At the DFT (LDA) level, CaC2-type LuC2 shows an electronic DOS in a window of about ±0.2 eV centered on the Fermi energy of 0.227 states/eV per atom and an average electron speed at the Fermi level of 10.24 10⁵ m/s.

At the DFT-r2SCAN level, MoWTa2P4 (space group Pmm2) (-0.5% axial strain in the [100] direction) shows an electronic DOS in a window of about ±0.2 eV centered on the Fermi energy of 0.428 states/eV per atom, an energy difference ΔE with respect to the unstrained lattice of 0.297 meV atom⁻¹ and a uniaxial stress (tension positive) of -1.255 GPa.

At the DFT-PBEsol level, PdRuMn6 (space group P-6m2) (+0.75% equibiaxial strain in (0001)) shows an electronic DOS in a window of about ±0.2 eV centered on the Fermi energy of 1.100 states/eV per atom, an energy difference ΔE with respect to the unstrained lattice of 2.181 meV atom⁻¹ and a mean in-plane stress σ∥ (positive = tensile) of 3.846 GPa.

At the DFT-PBEsol level, a sheet of Cr3Se4 shows an electronic DOS in a window of about ±0.2 eV centered on the Fermi energy of 0.457 states/eV per atom, a spin polarisation of the electronic states near the Fermi level of 92.90 % and a highest spin moment of any atom of 3.285 Bohr magnetons.

At the AM05 level, Nb2AlLiO6 (space group Pmm2) (under 8 GPa) shows an electronic DOS in a window of about ±0.2 eV centered on the Fermi energy of 0.372 states/eV per atom.

At the MS2 level, Ga2PtRh (space group P4/mmm) shows an electronic DOS in a window of about ±0.2 eV centered on the Fermi energy of 0.438 states/eV per atom and an average electron speed at the Fermi level of 5.432 10⁵ m/s.

According to DFT (LDA), IrAl3 (space group R-3m) (-2.4% uniaxial strain along [1-100]) has an electronic DOS in a window of about ±0.2 eV centered on the Fermi energy of 0.383 states/eV per atom.

At the DFT (LDA) level, Pb2SiC (space group P-6m2) shows an electronic DOS in a window of about ±0.2 eV centered on the Fermi energy of 0.593 states/eV per atom and an average electron speed at the Fermi level of 3.624 10⁵ m/s.

According to PW91, a two-dimensional crystal of TiZrMoS6 has an electronic DOS in a window of about ±0.2 eV centered on the Fermi energy of 0.463 states/eV per atom, a spin polarisation of the electronic states near the Fermi level of 44.41 % and a highest spin moment of any atom of 1.167 Bohr magnetons.

At the r2SCAN+rVV10 level, NbTaAsP (space group Imm2) (+1.5% equibiaxial strain in (001)) (remark: doubtful: the average over energy may be far from the value at the Fermi level itself, and can even change the other way) shows an electronic DOS in a window of about ±0.2 eV centered on the Fermi energy of 0.157 states/eV per atom.

At the DFT (LDA) level, NiGeAs (space group F-43m) shows an electronic DOS in a window of about ±0.2 eV centered on the Fermi energy of 0.573 states/eV per atom and an average electron speed at the Fermi level of 6.266 10⁵ m/s.

At the DFT-r2SCAN level, NbZrSr2O6 (space group P4/mmm) shows an electronic DOS in a window of about ±0.2 eV centered on the Fermi energy of 0.217 states/eV per atom.

According to optB88-vdW, Sn2NbS5Se (space group P3m1) has an electronic DOS in a window of about ±0.2 eV centered on the Fermi energy of 0.288 states/eV per atom.

According to WC, AlFeMnAs (space group P21) (+1% axial strain in the [100] direction) has an electronic DOS in a window of about ±0.2 eV centered on the Fermi energy of 0.589 states/eV per atom, a spin polarisation of the electronic states near the Fermi level of -58.98 % and a highest spin moment of any atom of 2.041 Bohr magnetons.

At the DFT-PBE level, MoSiC2 (space group P-4m2) shows an electronic DOS in a window of about ±0.2 eV centered on the Fermi energy of 0.696 states/eV per atom and an average electron speed at the Fermi level of 3.792 10⁵ m/s.

According to r2SCAN+rVV10, AlB3N3As (space group P3m1) (under 4 GPa) has an electronic DOS in a window of about ±0.2 eV centered on the Fermi energy of 0.197 states/eV per atom.

According to LAK, Hf4CN3 (space group I4/mmm) (under 4 GPa) has an electronic DOS in a window of about ±0.2 eV centered on the Fermi energy of 0.236 states/eV per atom.

At the vdW-DF-cx level, PtMoSe4 (space group P-6m2) shows an electronic DOS in a window of about ±0.2 eV centered on the Fermi energy of 0.552 states/eV per atom.

At the DFT-PBE level, half-Heusler MnNiSb shows an electronic DOS in a window of about ±0.2 eV centered on the Fermi energy of 0.247 states/eV per atom, an average electron speed at the Fermi level of 8.035 10⁵ m/s, a spin polarisation of the electronic states near the Fermi level of 96.44 %, a highest spin moment of any atom of 3.592 Bohr magnetons, a G_Hill of 48.98 GPa and a VRH-averaged elastic modulus E of 127.0 GPa. Experimentally, MnNiSb (F-43m) has an ordered moment of 3.79 μB (for Mn, at 15 K, by polarised neutron scattering).

According to DFT-r2SCAN, Al5Mg2 (space group I4/mmm) (+2.4% axial strain in the [110] direction) has an electronic DOS in a window of about ±0.2 eV centered on the Fermi energy of 0.364 states/eV per atom.

At the BLYP level, Sn2CSi (space group P-4m2) (remark: doubtful) shows an electronic DOS in a window of about ±0.2 eV centered on the Fermi energy of 0.099 states/eV per atom.

At the WC level, Co9Fe (space group P-6m2) (under 4.5 GPa) shows an electronic DOS in a window of about ±0.2 eV centered on the Fermi energy of 0.973 states/eV per atom, a spin polarisation of the electronic states near the Fermi level of -51.27 % and a highest spin moment of any atom of 2.141 Bohr magnetons.

At the DFT-PBEsol level, FeNi (space group P4mm) shows an electronic DOS in a window of about ±0.2 eV centered on the Fermi energy of 0.766 states/eV per atom, a spin polarisation of the electronic states near the Fermi level of -43.27 % and a highest spin moment of any atom of 2.620 Bohr magnetons. Measurements on Fe0.5Ni0.5 (alloy, Fm-3m) find an ordered moment of 2.54 μB (single crystal, for Fe, 300 K, disordered, neutron scattering).

According to DFT (LDA), InCuAuCo (space group F-43m) has an electronic DOS in a window of about ±0.2 eV centered on the Fermi energy of 0.677 states/eV per atom, an average electron speed at the Fermi level of 4.517 10⁵ m/s, a spin polarisation of the electronic states near the Fermi level of -18.42 % and a highest spin moment of any atom of 0.409 Bohr magnetons.

At the DFT-PBE level, a sheet of Zr2VTiSe8 (remark: doubtful) shows an electronic DOS in a window of about ±0.2 eV centered on the Fermi energy of 0.391 states/eV per atom.

At the DFT-PBE level, ZnPr3C (space group Pm-3m) (at the lattice parameters of Pr3CdC) shows an electronic DOS in a window of about ±0.2 eV centered on the Fermi energy of 4.140 states/eV per atom, a spin polarisation of the electronic states near the Fermi level of 76.14 % and a highest spin moment of any atom of 1.986 Bohr magnetons.

At the PBE+D3(BJ) level, TaMoS4 (space group R3m) shows an electronic DOS in a window of about ±0.2 eV centered on the Fermi energy of 0.380 states/eV per atom.

At the SCAN level, Fe2Co (space group R32) (-0.75% biaxial strain in the (0001) plane) shows an electronic DOS in a window of about ±0.2 eV centered on the Fermi energy of 1.320 states/eV per atom.

At the DFT (LDA) level, SbNbAs2Cl2 (space group P3m1) shows an electronic DOS in a window of about ±0.2 eV centered on the Fermi energy of 0.702 states/eV per atom.

According to DFT-PBEsol, Sn2WFe (space group P21) (+0.8% equibiaxial strain in (010)) has an electronic DOS in a window of about ±0.2 eV centered on the Fermi energy of 0.776 states/eV per atom, a spin polarisation of the electronic states near the Fermi level of -51.92 %, a highest spin moment of any atom of 2.120 Bohr magnetons, an energy difference ΔE with respect to the unstrained lattice of 1.748 meV atom⁻¹ and a mean in-plane stress σ∥ (positive = tensile) of 1.777 GPa.

According to DFT-PBEsol, Ag3Ni (space group I4/mmm) (remark: doubtful) has an electronic DOS in a window of about ±0.2 eV centered on the Fermi energy of 0.515 states/eV per atom.

At the DFT (LDA) level, InHf2C MAX phase (space group P63/mmc) shows an electronic DOS in a window of about ±0.2 eV centered on the Fermi energy of 0.249 states/eV per atom.